Ba6AlSbP [No. 174]
functional: PET-OMat-S (machine-learned potential)
E_form: -0.6 eV per atom

Cu3AsS4 [No. 215]
functional: LDA
remark: doubtful: it includes the strain energy of another functional's geometry
E_form: -0.3 eV per atom
experiment: Cu3AsS4 (Pmn21): formation enthalpy = -172.2 kJ/mol, or -0.2231 eV/atom (powder, 298 K, EMF)

In3AlNAs3 [R3m]
functional: r2SCAN
E_form: -0.1 eV per atom

Ca3AsBrCl2 [P4/mmm]
functional: BEEF-vdW
E_form: -2.1 eV per atom

TaPt intermetallic [No. 221]
functional: PBEsol
E_form: -0.3 eV per atom

Ge3Si4C5 [No. 156]
functional: MACE-MPA-0 (machine-learned potential)
E_form: 0.6 eV per atom

C16H10ZnN4O2 [P-1]
functional: rVV10
E_form: -0.2 eV per atom

Y4GeAsSe2 [No. 10]
functional: PET-OMat-S (machine-learned potential)
E_form: -1.6 eV per atom